Computed values

With PET-MAD-S 1.6 (machine-learned potential), we obtain for In2Pt3Sr (space group P6/mmm, hexagonal) a volume of 21.0 A^3/atom.

With r2SCAN, we obtain for InB4PSbAs3 (space group P1, triclinic) a hole effective mass m_h* harmonically averaged over directions of 0.228 mₑ, a maximum zone-centre vibrational frequency of the computational cell of 654.1 1/cm and a ΔE_mix vs. I-4 InB4PSb4 and I-4 InB4PAs4 of 21.35 meV per atom.

Calculations on In2Hf2N (space group R-3m, rhombohedral) with r2SCAN yield a volume of 18.6 A^3/atom.

Calculations on AlZnCuSc (space group F-43m, cubic) with HSE06 yield a formation energy of -0.40 eV atom⁻¹.

With PBEsol, we obtain for CuRuSrSi2 (space group I-4m2, tetragonal) a bulk modulus K of 93 GPa.

Calculations on AgHg2InSeS3 (space group Cm) with r2SCAN yield a maximum zone-centre vibrational frequency of the computational cell of 300.9 1/cm and a ΔE_mix vs. I-42m AgHg2InS4 and I-42m AgHg2InSe4 of 1.834 meV per atom.

With r2SCAN, we obtain for beta-HfMo2O8 (space group C2/c) (-1% biaxial strain in the (001) plane) an ε(0) of 12.4.

Calculations on HfK2Cl4Br2 (space group I4/m, tetragonal) with TM yield a formation energy of -2.02 eV atom⁻¹.

Calculations on InCuZrHf (space group I4/mmm, tetragonal) (at 15 GPa) with PBEsol (remark: without LO-TO splitting) yield a highest-frequency Γ mode without LO–TO splitting of 244 1/cm.

With PET-MAD-S 1.6 (machine-learned potential), we obtain for WY6O12 (space group R-3, rhombohedral) (+2.4% [0001] uniaxial strain) a lowest q = 0 optical phonon frequency ν_opt (minus sign if imaginary) of 111.4 1/cm.

Calculations on Sn4Ga2Pd2SrBa (space group Amm2, orthorhombic) with rMS-RPBEl (remark: doubtful: it includes the strain energy of another functional's geometry) yield a formation energy of -0.66 eV atom⁻¹.

With PBEsol+SOC, we obtain for Cu2IrTa (space group I4/mmm, tetragonal) (remark: doubtful: it includes the strain energy of another functional's geometry) a formation energy of -0.16 eV atom⁻¹.

With PBEsol, we obtain for NbK3SeTe3 (space group R3m, rhombohedral) (remark: doubtful) an orientationally averaged electronic relative permittivity ε_r,∞ of 5.873 and a n_avg (long-wavelength limit, mean over directions) of 2.423.

With rVV10, we obtain for Mo2InGaO8 (space group Imm2) a magnetic moment of 0.16 μB/atom.

With MS2, we obtain for Nb4N2SnS (space group P-6m2, hexagonal) a mean density of states in a window of roughly ±0.2 eV centred on E_F of 0.708 states/eV per atom.

Calculations on Al3In3P5Sb (space group Cm, monoclinic) with PBEsol yield an electron band mass of 0.15 mₑ.

With PBEsol, we obtain for cubic FeVSb (-0.8% biaxial strain parallel to (001)) a strain energy per atom of 2.234 meV per atom and an average in-plane stress (σ_xx + σ_yy)/2 (tensile > 0) of -2.837 GPa.

With PET-MAD-S 1.6 (machine-learned potential), we obtain for RuTi5 (space group P4/mmm, tetragonal) (remark: without LO-TO splitting) a highest-frequency Γ mode without LO–TO splitting of 292 1/cm.

With PBEsol+DMFT, we obtain for PdAg2Br6 (space group P-31m) a largest long-lived d-shell local moment in the paramagnetic state of 0.040 μ_B and a largest unscreened (instantaneous) d-shell local moment of 0.953 μ_B.

With vdW-DF3-opt1, we obtain for Bi2AuGa (space group R3m, rhombohedral) a mean density of states in a window of roughly ±0.2 eV centred on E_F of 0.544 states/eV per atom and a mean Fermi velocity ⟨v_F⟩ of 5.854 10⁵ m/s.

Calculations on AuCaSrP (space group F-43m, cubic) with r2SCAN yield an electron band mass of 0.17 mₑ.

Calculations on B20 NiSi (space group P213) (+2.4% uniaxial strain along [001]) with HSE06 yield a volume of 11.1 A^3/atom. Experimentally, unstrained NiSi (Pnma) has a volume of 12.09 Å³/atom (diffraction).

Calculations on Zr2CrAu (space group Fm-3m) (on the lattice of Zr2MoAu) with r2SCAN yield an average nearest-neighbor distance ⟨d_NN⟩ of 2.915 Å and an average of the 8 shortest interatomic distances from the Cr site of 2.915 Å.

With PBEsol, we obtain for Ba2CaRuSe6 (space group I4/m) (remark: without LO-TO splitting) a highest-frequency Γ mode without LO–TO splitting of 255 1/cm.